formula	space group	case	theory	remark	result	observed
(211)-oriented L21 ScCu₂In surface	-	-	r2SCAN meta-GGA	-	work function 3.91 eV	-
Sn3Mo15Se19	P21/m	-	r2SCAN meta-GGA	-	volume 22.7 Å³/atom	-
BaRu2Ga2B	P4/mmm	(001) surface	r2SCAN meta-GGA	-	work function 1.52 eV	-
magnesium metaniobate (MgNb₂O₆)	No. 14	(101) surface plane	r2SCAN meta-GGA	-	adsorption energy of whole H2 in r2SCAN -0.25 eV	-
L12 ScPt₃	No. 221	-	r2SCAN, harmonic	-	lowest optical phonon at Γ (negative if imaginary) by r2SCAN 120 cm⁻¹; highest phonon at Γ without the LO shift by r2SCAN 227 cm⁻¹; lowest phonon among the waves that double the cell (negative if imaginary) by r2SCAN 87 cm⁻¹; most imaginary phonon (negative, or 0 if there is none) by r2SCAN 0 cm⁻¹; top of the phonon spectrum by r2SCAN 267 cm⁻¹; mean phonon frequency by r2SCAN 147 cm⁻¹	-
(111)-oriented Ta₃Ge₂ surface	No. 127	-	r2SCAN meta-GGA	-	work function 4.62 eV	-
half-Heusler lithium zinc arsenide	-	-	r2SCAN meta-GGA	-	bulk modulus 61 GPa	-
Sr₄GaSb	No. 31	-	r2SCAN+rVV10	-	density 4.14 g/cm³; energy above competing phases 15 meV/atom; cohesive energy 2.97 eV/atom; states at Fermi level 0.04 per eV per atom	-
Cu₅Cr₂O₁₀	No. 2	-	r2SCAN+U+rVV10	-	formation energy -1.14 eV/atom	-
scandium orthoaluminate perovskite	No. 62	-	HSE06 hybrid DFT	-	calculated band gap 6.61 eV	-
ScMgGa2	P4/mmm	-	r2SCAN meta-GGA	-	formation energy -0.49 eV/atom	-
wolframite nickel tungsten oxide	-	-	r2SCAN+U	-	elongation of the equilibrium shape 1.126; flatness of the equilibrium shape 1.25; share of the equilibrium shape on its main form of face 25 %; mean surface energy of the equilibrium shape 0.94 J/m²; formation energy of a 5 nm particle -1.858 eV per atom; sphericity of the equilibrium shape 0.92	-
MgFeIr	Imma	-	r2SCAN meta-GGA	-	shear modulus 68 GPa; Young's modulus 176 GPa	-
Ba₂Ga	No. 62	-	vdW-DF3-opt2	-	calculated band gap 0.00 eV	-
Mn₃Co₄Ge	No. 123	-	r2SCAN meta-GGA	-	largest atomic moment 3.14 μB; magnetisation 1.65 T; size of the spin polarisation at Fermi level 93 %; lead of parallel spins over the best other order 42 meV per magnetic atom	-
TiWNi₆	No. 187	-	r2SCAN meta-GGA	-	volume 11.5 Å³/atom	-
Ni3CuGa	Pnma	-	r2SCAN meta-GGA	-	bulk modulus 197 GPa	-
(110)-oriented Sr₆In₂O surface	No. 225	-	r2SCAN meta-GGA	-	surface energy 0.54 J/m2	-
orthorhombic trizirconium tetranitride	-	-	HSE06 with spin-orbit coupling	-	calculated band gap 1.98 eV	band gap 1.8 eV (optical absorption)
YCuW₂O₈	No. 13	start: r²SCAN, carriers: electrons	G0W0 from r2SCAN, with spin-orbit coupling where it matters, at 300 K	-	density-of-states mass of the electrons by G0W0 3.61 mₑ	-
Ag₂GaBS₄	No. 82	-	r2SCAN meta-GGA	no self-trapped carrier was found	hole self-trapping energy 0.00 eV	-
ZrNb₃Al₂C₂	No. 156	-	r2SCAN meta-GGA	-	density 6.13 g/cm³; energy above competing phases 40 meV/atom; cohesive energy 6.55 eV/atom; states at Fermi level 0.40 per eV per atom	-
fergusonite lanthanum orthoniobate	-	-	PBE0	-	volume 13.9 Å³/atom	volume 13.85 Å³/atom (diffraction)
(132)-oriented Mn₅Co₆Al surface	No. 65	-	r2SCAN meta-GGA	-	surface energy 2.42 J/m2	-
(011)-oriented Sc₃Mn₂Ga₆ surface	No. 62	-	RPBE	-	adsorption energy of H by RPBE -0.63 eV	-
LiLaN	No. 129	-	r2SCAN meta-GGA	-	formation energy -1.02 eV/atom	-
Lu₂GeO₅	No. 15	-	r2SCAN meta-GGA	-	volume 13.5 Å³/atom	-
Y2Mn2O7	Fd-3m	neutral Y vacancy, Y-rich	r2SCAN meta-GGA	-	formation energy 13.20 eV	-
PtCrSbO₆	No. 102	-	r2SCAN+U	-	volume 10.8 Å³/atom	-
luberoite (Pt₅Se₄)	-	-	r2SCAN meta-GGA	-	density 12.69 g/cm³; energy above competing phases -39 meV/atom; cohesive energy 4.65 eV/atom; states at Fermi level 0.31 per eV per atom	density 13.02 g/cm³ (luberoite, calculated from X-ray cell)
ZrCuSi	Pnma	(101) surface	r2SCAN meta-GGA	-	adsorption energy of H by r2SCAN -0.87 eV; adsorption energy of CH3 by r2SCAN -0.15 eV; adsorption energy of H less that of CH3 by r2SCAN -0.72 eV	-
Fe5Ni6Si	Pmmm	-	r2SCAN meta-GGA	-	density 8.25 g/cm³; energy above competing phases 31 meV/atom; cohesive energy 4.83 eV/atom; states at Fermi level 0.57 per eV per atom	-